Computed values

formula; symmetry; case; theory; remark; result; experiment
V7Ru; Im-3m; neutral V vacancy (next to 2 Ru and 6 V), 32-atom cell; DFT-r2SCAN; -; "mean outward shift of the defect site's first shell of neighbours -0.083 Å; largest shift of a host atom 0.104 Å"; -
hexagonal Hf₂AlB₆ (10-10) surface; P6/mmm, no. 191; t_film = 4.6 Å; mBEEF; -; density of states within about 0.2 eV of the Fermi level 0.403 states/eV per atom; -
BaIrRhSi2; I-4m2; neutral Ir-on-Si antisite, 25-atom cell; vdW-DF-cx; -; density of states within about 0.4 eV of the Fermi level 0.432 states/eV per atom; -
SrIrZn2; R3m; Mn substituting for Ir, 1 in 8; SevenNet-0 (machine-learned potential); -; substitution energy 1.23 eV; -
monoclinic InGa₅P₂As₄; Cm, no. 8; V_As⁰ (site 4 of 4), 36-site supercell, all Δμ = 0 relative to the elemental phases; DFT (LDA); doubtful: it includes the strain energy of another functional's geometry; formation energy 3.24 eV; -
orthorhombic V₅Si (010) surface; Cmmm, no. 65; t_film = 12.2 Å; DFT-r2SCAN; -; density of states within about 0.2 eV of the Fermi level 1.069 states/eV per atom; -
tetragonal Zr₂ZnIn (110) surface; P4/mmm, no. 123; t_film = 4.3 Å; DFT-HSE06; doubtful: it includes the strain energy of another functional's geometry; surface energy 1.49 J/m2; -
MgYSc2Zn4; R-3m; (10-10) surface, 4.1 Å film; DFT-PBEsol; -; work function 3.44 eV; -
monoclinic ordered ZrS₁.₅Se₀.₅; C2/m, no. 12; 2D sheet, 1-layer; r2SCAN+D3(BJ); -; ionization energy 6.44 eV; ZrS1.5Se0.5 (alloy, P-3m1): ionisation energy 6.74 eV ((001) face, photoemission threshold)
tetragonal Rb₂NiBr₅; I4mm, no. 107; -; PBEsol+DMFT; -; "largest lasting moment of a d shell in the paramagnet 1.088 μB; largest instantaneous moment of a d shell 1.432 μB"; -
triclinic In₅AlN₅As; P1, no. 1; Ga_In (site 3 of 5), 1 out of 10; SevenNet-0 (machine-learned potential); -; substitution energy -0.18 eV; -
monoclinic InBiS; C2/m, no. 12; 2D sheet, 5L; optB88-vdW; -; hole mass (harmonic mean over directions) 0.185 m_e; -
tetragonal LaPdZnGa₂ (100) surface; I-4m2, no. 119; t_film = 6.5 Å; HSE12s; doubtful: it includes the strain energy of another functional's geometry; surface energy 1.20 J/m2; -
orthorhombic La₂AgCu (100) surface; Pmn2₁, no. 31; t_film = 9.4 Å; BLYP; -; density of states within about 0.2 eV of the Fermi level 1.145 states/eV per atom; -
BaAg2Al; P63/mmc; (10-10) surface, 11.9 Å film; HSE03+SOC; -; density of states within about 0.2 eV of the Fermi level 0.569 states/eV per atom; -
AlB2-type MgB2; P6/mmm; Zn substituting for Mg, 1 in 24; SevenNet-l3i5 (machine-learned potential); -; substitution energy 0.98 eV; -
monoclinic ordered Hf₁.₇₅Ti₀.₂₅Sn; C2/m, no. 12; -; PET-OMAD-S (machine-learned potential); -; "shear modulus (Hill average) 50.19 GPa; Young's modulus (Hill average) 131.6 GPa; highest zone-centre vibration of the computed cell 203.0 cm⁻¹; energy of mixing from Ti2Sn and Hf2Sn in the P63/mmc structure 19.61 meV/atom; Poisson's ratio (Hill average) 0.311; longitudinal speed of sound in a polycrystal 3.918 km/s"; -
monoclinic Hf₂WTiO₈; C2, no. 5; V_O⁰ (next to 1 Hf, 1 Ti and 1 W), cell size N_atoms = 36; r2SCAN+D3(BJ); -; "density of states within about 0.4 eV of the Fermi level 0.228 states/eV per atom; spin polarisation near the Fermi level 77.67 %; net spin moment of the cell 5.991 μB; largest spin moment on one atom 0.955 μB"; -
monoclinic VB₂F₈; C2/m, no. 12; O_F (site 3 of 3), 6.25% O doping; DFT (LDA); -; "calculated widest gap near the Fermi level 2.839 eV; calculated gap between filled and empty levels 0.141 eV"; -
cubic MgTaIrZn; F-43m, no. 216; Ru_Ir, 1 out of 8; vdW-DF2; doubtful: it includes the strain energy of another functional's geometry; substitution energy 0.79 eV; -
RhClI₂; -; Te_I in a sheet, 1 out of 16; DFT-PBEsol; doubtful; ionization energy 5.54 eV; -
triclinic ordered GaP₀.₅Sb₀.₅; P1, no. 1; In_Ga (site 4 of 6), 1 out of 12; DFT-r2SCAN; -; substitution energy 0.29 eV; -
LuCu2Si2; I4/mmm; (100) surface, 3.9 Å film; HSEsol+SOC; doubtful: it includes the strain energy of another functional's geometry; surface energy 1.81 J/m2; -
tetragonal Mg₅NiZn₄; P4/mmm, no. 123; -; PET-OMat-S (machine-learned potential); -; bulk modulus 55 GPa; -